cubic AgPd2Sb (110) surface (#225), 6.8 Å thick layer by mBEEF (remark: doubtful: it includes the strain energy of another functional's geometry) -> surface energy 0.76 J/m²
6H-PbI2 (P3m1), sheet, 3 layers by PBE0@PBE -> electron affinity 3.36 eV
orthorhombic O5TaV (#62), C_O (site 3 of 4), on 1 of 20 sublattice sites by HSE06 hybrid DFT -> calculated widest gap near the Fermi level 2.366 eV, calculated gap between filled and empty levels 2.366 eV, net spin moment of the cell 2 μB
ZrVTe4 (P2/m), sheet, 1 layer by DFT-LDA (remark: doubtful) -> density of states within about 0.2 eV of the Fermi level 0.643 states/eV per atom, spin polarisation near the Fermi level 66.76 %
orthorhombic ordered In0.25Ga0.75N (#25), Ga_In^0, 32-atom supercell by v2-sregTM -> calculated widest gap near the Fermi level 1.110 eV, calculated gap between filled and empty levels 1.110 eV [measured: In0.25Ga0.75N (alloy, P63mc): band gap 2.55 eV (film, 105 nm, 295 K, optical transmission)]
tetragonal Fe6GaGe (#123), Si_Ge, on 1 of 4 sublattice sites by DFT (PBEsol) -> substitution energy -0.60 eV
cubic ordered Ba0.25Sr0.75O (#221), S_O (next to 6 Sr), on 1 of 16 sublattice sites by DFT (PBEsol) -> substitution energy 1.82 eV
monoclinic AlB2BiO6 (#5), Cd_Al, on 1 of 4 sublattice sites by HSE06 hybrid DFT -> calculated widest gap near the Fermi level 4.482 eV, calculated gap between filled and empty levels 0.706 eV, net spin moment of the cell 1 μB, largest spin moment on one atom 0.235 μB
monoclinic CdSe2Te3Zn4 (#8), P_Te (next to 3 Cd and 1 Zn), on 1 of 9 sublattice sites by r2SCAN+rVV10 (remark: doubtful: the moment doesn't fit the electron count, so bands are partly filled on this k-mesh) -> calculated widest gap near the Fermi level 0.696 eV, calculated gap between filled and empty levels 0.000 eV
Ti3Sn2N5 (C2/m), (100) surface, 10.0 Å film by r2SCAN meta-GGA -> work function 3.77 eV
YAsO (Imm2) by BLYP -> density of states within about 0.2 eV of the Fermi level 0.177 states/eV per atom
cubic F6PdSb (#225) by PET-MAD-S 1.6 (machine-learned potential) -> lowest optical phonon at the zone centre (negative if imaginary) 25.29 cm⁻¹